DFT results

HSE06 run on intermetallic Ta2AuZn (space group P4/mmm, no. 123) (remark: without LO-TO splitting) finished: highest Γ-point phonon frequency = 229 1/cm
r²SCAN run on PbSnSeS (space group Pmm2, no. 25), under biaxial strain of +1% in the (100) plane (remark: without LO-TO splitting) finished: highest Γ-point phonon frequency = 208 1/cm
PBEsol run on NbTi3Si2Ge2 (space group Pm, no. 6) (remark: without LO-TO splitting) finished: highest Γ-point phonon frequency = 394 1/cm
HSE06 run on CaBePH (space group P3m1) (remark: without LO-TO splitting) finished: highest Γ-point phonon frequency = 1448 1/cm
HSE06 run on Ca3W2As6 (space group I4/mmm) (remark: without LO-TO splitting) finished: highest Γ-point phonon frequency = 329 1/cm
HSE06 run on La2ScAg (space group P4mm) (remark: without LO-TO splitting) finished: highest Γ-point phonon frequency = 158 1/cm
PBEsol run on B2NP (space group Pmn2_1, no. 31) (remark: without LO-TO splitting) finished: highest Γ-point phonon frequency = 996 1/cm
rVV10 run on As2SnSe5 (space group P1), on the lattice of Sb2SnSe5 (remark: without LO-TO splitting) finished: highest Γ-point phonon frequency = 248 1/cm
PBEsol run on scheelite-type BaWO4 (space group I41/a), -2% biaxial strain in the (001) plane (remark: without LO-TO splitting) finished: highest Γ-point phonon frequency = 927 1/cm [experiment: unstrained BaWO4 (scheelite, tetragonal, I41/a): highest zone-centre phonon = 924 cm⁻¹ (powder, Raman)]
PBEsol run on intermetallic WIr2Ni (space group P4/mmm, no. 123) (remark: without LO-TO splitting) finished: highest Γ-point phonon frequency = 201 1/cm
PBEsol run on CaAl2C2 (space group P-3m1) (remark: without LO-TO splitting) finished: highest Γ-point phonon frequency = 594 1/cm
PET-OMAD-S (machine-learned potential) run on half-Heusler LiZnSb (remark: without LO-TO splitting) finished: highest Γ-point phonon frequency = 285 1/cm
PBEsol run on calcium molybdenum selenide (CaMoSe4) (space group I4_1/a, no. 88) (remark: doubtful: differences from other cells or methods may come from unequal k-meshes, smearings or other settings; without LO-TO splitting) finished: highest Γ-point phonon frequency = 336 1/cm
SOGGA run on NaCuZnSnSe4 (space group I-4, no. 82) (remark: without LO-TO splitting) finished: highest Γ-point phonon frequency = 230 1/cm
MACE-MPA-0 (machine-learned potential) run on intermetallic FeTl3 (space group P4_2/mnm, no. 136) (remark: without LO-TO splitting) finished: highest Γ-point phonon frequency = 170 1/cm
GFN1-xTB (tight binding) run on Ga3In2As4Sb (space group Cm, no. 8) (remark: without LO-TO splitting) finished: highest Γ-point phonon frequency = 258 1/cm
r²SCAN run on intermetallic NiAu4In (space group P4/mmm, no. 123) (remark: without LO-TO splitting) finished: highest Γ-point phonon frequency = 191 1/cm
r²SCAN run on Pb2ZnSeTe2 (space group I-4m2) (remark: without LO-TO splitting) finished: highest Γ-point phonon frequency = 165 1/cm
r²SCAN run on potassium yttrium sulfide (KYS2) (space group R-3m, no. 166), under biaxial strain of -1% in the (11-20) plane (remark: without LO-TO splitting) finished: highest Γ-point phonon frequency = 278 1/cm
PBEsol run on intermetallic IrAlCu6 (space group P4/mmm, no. 123) (remark: without LO-TO splitting) finished: highest Γ-point phonon frequency = 301 1/cm
r²SCAN run on In3NAs2 (space group P3m1), +2% biaxial strain in the (10-10) plane, other dimensions held (remark: without LO-TO splitting) finished: highest Γ-point phonon frequency = 476 1/cm
PBEsol run on Sr4Sn2TeSe5 (space group C2/m, no. 12), using the Ca4Sn2TeSe5 cell parameters (remark: without LO-TO splitting) finished: highest Γ-point phonon frequency = 197 1/cm
PET-OMAD-S (machine-learned potential) run on Nb4C2SiSn (space group P-6m2, no. 187) (remark: without LO-TO splitting) finished: highest Γ-point phonon frequency = 616 1/cm
rVV10 run on TiSeTe (space group P3m1, no. 156), using the MnSeTe cell parameters (remark: without LO-TO splitting) finished: highest Γ-point phonon frequency = 274 1/cm
MACE-MPA-0 (machine-learned potential) run on GaB2N3 (space group P3m1, no. 156) (remark: without LO-TO splitting) finished: highest Γ-point phonon frequency = 1112 1/cm
MACE-MPA-0+D3(BJ) (machine-learned potential) run on PbCl4 (space group C2/c), at 4.5 GPa (remark: without LO-TO splitting) finished: highest Γ-point phonon frequency = 323 1/cm
r²SCAN run on CdS (space group P63mc) (remark: without LO-TO splitting) finished: highest Γ-point phonon frequency = 296 1/cm [experiment: CdS (F-43m): highest zone-centre phonon = 246 cm⁻¹ (film, 4.1 nm, 100 K, in situ resonant Raman)]
HSE12s run on intermetallic MnGaAl (space group P4_2/mmc, no. 131) (remark: doubtful; without LO-TO splitting) finished: highest Γ-point phonon frequency = 337 1/cm
PBEsol run on Ti4BN3 (space group R-3m) (remark: without LO-TO splitting) finished: highest Γ-point phonon frequency = 725 1/cm
PBEsol run on Cd5MgSe4Te2 (space group P3m1, no. 156) (remark: without LO-TO splitting) finished: highest Γ-point phonon frequency = 284 1/cm
PBEsol run on lanthanum palladium antimonide (LaPdSb) (space group F-43m, no. 216), using the ErPdSb cell parameters (remark: without LO-TO splitting) finished: highest Γ-point phonon frequency = 178 1/cm
HSE03 run on MnAlH6 (space group R-3) (remark: doubtful: it relaxed to a cell whose proportions differ from the given one's by over 8%; without LO-TO splitting) finished: highest Γ-point phonon frequency = 1914 1/cm